Simulation summary

When the (110) surface of Li2PdIn in F-43m (8.9 Å film) is calculated with LDA (VWN) (remark: doubtful: it includes the strain energy of another functional's geometry), the specific surface energy is 1.06 J m⁻². When ordered CoGe0.5Si0.5(1 0 0) in No. 4 (18.1 Å slab) is calculated with SCAN (remark: doubtful: it includes the strain energy of another functional's geometry), the specific surface energy is 1.75 J m⁻². We ran r2SCAN on the point defect Sn_Sb in rhombohedral Sb in No. 166 (1-in-32 doping, with +1.5% equibiaxial strain parallel to (0001)) and found that its N(E) within ~0.4 eV of EF is 0.244 states/eV per atom. When 3C-GaP(1 1 0) (15.4 Å slab) is calculated with LDA, the EA is 4.43 eV. Experimentally, the (110) surface of GaP (F-43m) has an electron affinity of 3.74 eV ((110) face, photoemission ionisation energy less the band gap). We ran PBE on Al3CuTi2(0 1 0) in No. 8 (5.8 Å slab) and found that its N(E) within ~0.2 eV of EF is 1.015 states/eV per atom. When the point defect Cu_Ni in NiCoSi4 in No. 123 (substituted fraction x = 1/4) is calculated with MACE-MPA-0 (machine-learned potential), the substitutional energy is 1.96 eV. When the point defect Te_i× in GeBi4Te7 in No. 164 (vs. pure elements, 36 atoms/cell) is calculated with MACE-MPA-0 (machine-learned potential) (remark: doubtful: it includes the strain energy of another functional's geometry), the formation energy is 1.30 eV. We ran WC on the (010) surface of gamma-TeO2 in P212121 (10.2 Å film) (remark: doubtful: it includes the strain energy of another functional's geometry) and found that its specific surface energy is 0.34 J m⁻².